DFT results

Q: What does DFT-PBE give for BaMnZn2 (P4/mmm) (no spin)?
A: The mean atomic volume is 19.9 Å3/atom.

Q: What does MACE-MPA-0+D3(BJ) (machine-learned potential) give for HfSSe (Pm, No. 6)?
A: The mean atomic volume is 22.7 Å3/atom.

Q: What does PET-OMat-S+D3(BJ) (machine-learned potential) give for MoSeTe (R3m) (+2.4% biaxial strain in the (0001) plane)?
A: The mean atomic volume is 22.4 Å3/atom.

Task: estimate the DFT-PBE result for Y2ScInN4 (C2/m, No. 12) (biaxially strained by +2% in the (100) plane).
Answer: mean atomic volume 13.9 Å3/atom

Task: estimate the MACE-MPA-0+D3(BJ) (machine-learned potential) result for Sc2InAlO6 (R3, No. 146).
Answer: mean atomic volume 11.1 Å3/atom

Q: What does optB88-vdW give for In2AlAs2Sb (Imm2, No. 44)?
A: The mean atomic volume is 29.5 Å3/atom.

Task: estimate the DFT-PBE result for TaVSe5 (Pm, No. 6).
Answer: mean atomic volume 26.9 Å3/atom

Task: estimate the PET-OMat-S+D3(BJ) (machine-learned potential) result for ZrTiCo2Bi2 (P-4m2, No. 115).
Answer: mean atomic volume 18.6 Å3/atom

Task: estimate the PBE+U result for KCrSn3O8 (Cm, No. 8).
Answer: mean atomic volume 13.7 Å3/atom

Q: What does DFT-PBEsol give for CdHgS2 (Pmn2_1, No. 31)?
A: The mean atomic volume is 25.2 Å3/atom.

Q: What does optB88-vdW give for TaNbN2 (P-6m2) (-2% uniaxial strain along [0001])?
A: The mean atomic volume is 10.8 Å3/atom.

Experimentally, unstrained K2Sn2O3 (R-3m) has a volume of 21.28 Å³/atom (diffraction).
Task: estimate the WC result for cubic K2Sn2O3 (biaxially strained by -0.8% in the (111) plane).
Answer: mean atomic volume 20.1 Å3/atom

Task: estimate the PET-MAD-S 1.6 (machine-learned potential) result for Sc2In3AlN6 (Pmm2, No. 25) (under 4 GPa pressure).
Answer: mean atomic volume 11.3 Å3/atom

Q: What does DFT-PBEsol give for Ga8SnGeO16 (P-1, No. 2) (biaxially strained by -3% in the (010) plane)?
A: The mean atomic volume is 11.0 Å3/atom.

Task: estimate the PET-OMat-S (machine-learned potential) result for Ni2Zn2SbAs (P4mm, No. 99) (-0.5% uniaxial strain parallel to [001]).
Answer: mean atomic volume 15.2 Å3/atom

Experimentally, BaMgC2O6 (R-3m) has a volume of 12.21 Å³/atom (diffraction).
Q: What does DFT-PBE give for norsethite BaMgC2O6 (R-3m, No. 166)?
A: The mean atomic volume is 12.6 Å3/atom.

Q: What does PET-OMAD-S (machine-learned potential) give for IrPtSi2 (Pmn2_1, No. 31) (-0.5% uniaxial strain parallel to [100])?
A: The mean atomic volume is 14.4 Å3/atom.

Measurements on CuP2 (P21/c) find a volume of 16.14 Å³/atom (diffraction).
Q: What does DFT-PBE give for CuP2 (P2_1/c, No. 14)?
A: The mean atomic volume is 16.3 Å3/atom.

Task: estimate the DFT-PBE result for GeSi3O8 (Immm, No. 71).
Answer: mean atomic volume 8.5 Å3/atom

Q: What does MACE-MPA-0 (machine-learned potential) give for Co8Si3Ge (Pm) (-3% uniaxial strain along [010])?
A: The mean atomic volume is 10.8 Å3/atom.

Q: What does CHGNet 0.3.0 (machine-learned potential) give for Ti3VO8 (P6_3mc, No. 186)?
A: The mean atomic volume is 11.5 Å3/atom.

Q: What does PET-OMAD-S (machine-learned potential) give for KSb2 (Fd-3m, No. 227)?
A: The mean atomic volume is 30.8 Å3/atom.

In the lab, unstrained BiF3 (Fm-3m) shows a volume of 12.10 Å³/atom (295 K, diffraction).
Q: What does PET-OMAD-S+D3(BJ) (machine-learned potential) give for BiF3 (Pnma) (+2% biaxial strain in the (001) plane)?
A: The mean atomic volume is 13.4 Å3/atom.

Q: What does DFT-r2SCAN give for Sn3C2Ge (P3m1) (at 6 GPa)?
A: The mean atomic volume is 18.7 Å3/atom.